First-principles data

Formula & Symmetry & System & Functional & Remark & Result & measured \\
\hline
Mg(CN)2 & P-43m & - & DFT-r2SCAN & - & crystallographic density D$_x$ 1.07 g cm⁻³; ΔE vs. competing phases 458 meV atom⁻¹; E$_{coh}$ 5.45 eV/atom & - \\
orthorhombic CsBa$_2$Au$_5$ & Cmcm & - & DFT-r2SCAN & - & mean atomic volume 30.5 Å^3/atom & - \\
monoclinic Na$_3$Bi$_2$O$_6$ & C2 & - & DFT-r2SCAN & - & total magnetic moment per atom 0.00 μ_B/atom & - \\
triclinic Co$_4$Si & P$\bar{1}$ & (001) face & DFT-r2SCAN & - & surface formation energy 1.86 J m⁻² & - \\
rhombohedral CsBiO$_2$ & R$\bar{3}$ & (01$\bar{1}$2) face & r2SCAN+rVV10 & perhaps lowered by a distortion & surface formation energy 0.27 J m⁻² & - \\
monoclinic Ba$_4$Ge$_3$O$_{10}$ & C2/c & - & DFT-r2SCAN & - & modulus of rigidity 26 GPa; Young's modulus (Y) 67 GPa & - \\
Co2As2TeSe & P21 & - & r2SCAN+rVV10 & - & calculated band-gap energy 0.59 eV & - \\
monoclinic BiGeSe$_2$I & C2/m & - & r2SCAN+D4 & - & ΔE$_f$ -0.32 eV/atom & - \\
calcite-type AlBO$_3$ & - & - & DFT-HSE06 & - & calculated band-gap energy 7.95 eV & - \\
rhombohedral Li$_8$ThTe$_6$ & R$\bar{3}$ & - & r2SCAN+rVV10 & - & K$_0$ 30 GPa & - \\
monoclinic MgFe$_2$O$_3$ & C2/c & - & r2SCAN+U & - & mean atomic volume 10.0 Å^3/atom & - \\
tetragonal TeO$_2$ & P4$_1$2$_1$2 & - & DFT-HSE06 & - & calculated minimum direct band gap 3.53 eV & TeO2 (alpha-TeO2 (paratellurite), P41212): smallest direct gap 3.79 eV (powder, diffuse reflectance spectroscopy) \\
monoclinic Ag$_3$Co$_3$MnO$_8$ & P2/m & - & r2SCAN+U+rVV10 & - & K$_0$ 124 GPa & - \\
Rb4Li4Cu2Ga2Se5S3 & C2 & (12-1) surface & DFT-r2SCAN & may be polar & surface formation energy 0.35 J m⁻² & - \\
orthorhombic Na$_3$In$_2$P$_3$ & Cmc2$_1$ & - & r2SCAN+rVV10 & - & ΔE$_f$ -0.48 eV/atom & - \\
tetragonal MgMo$_5$Zn$_4$Al$_{10}$ & I4/m & (120) face & DFT-r2SCAN & - & surface formation energy 2.07 J m⁻² & - \\
B6 Ca2 Co20 Cu1 & Fm-3m, #225 & - & DFT-r2SCAN & - & ΔE$_f$ -0.01 eV/atom & - \\
rhombohedral TiNb$_2$B$_6$ & R$\bar{3}$m & - & DFT-r2SCAN & - & crystallographic density D$_x$ 5.85 g cm⁻³; ΔE vs. competing phases 58 meV atom⁻¹; E$_{coh}$ 6.91 eV/atom; total density of states (TDOS) at E$_F$ 0.12 per eV per atom & - \\
hexagonal ScTa$_2$N$_3$ & P6$_3$/mmc & - & DFT-r2SCAN & - & mean atomic volume 10.7 Å^3/atom & - \\
TlGa3Mo3O11 & P63mc & (11-20) surface & DFT-r2SCAN & - & ionisation energy 4.90 eV & - \\
orthorhombic ScMo$_2$N$_4$ & Pnnm & - & DFT-r2SCAN & - & total magnetic moment per atom 0.00 μ_B/atom & - \\
Rh2O3(II)-type Al$_2$O$_3$ & - & - & DFT-r2SCAN & - & modulus of rigidity 164 GPa; Young's modulus (Y) 406 GPa & Al2O3 (corundum, R-3c): Young's modulus 380 GPa (synthetic); Al2O3 (trigonal, R-3c): shear modulus 163 GPa (polycrystal, 293 K) \\
orthorhombic Mn$_3$Pt$_5$ & Cmmm & - & DFT-r2SCAN & - & γ (most stable face and termination) 1.74 J m⁻²; electron work function for the energetically most favorable surface orientation and termination 5.08 eV; proportion of platinum on the lowest-energy crystal face as viewed from above 75 % & - \\
SbS2 & C2/m & - & r2SCAN+rVV10 & - & mean atomic volume 24.0 Å^3/atom & - \\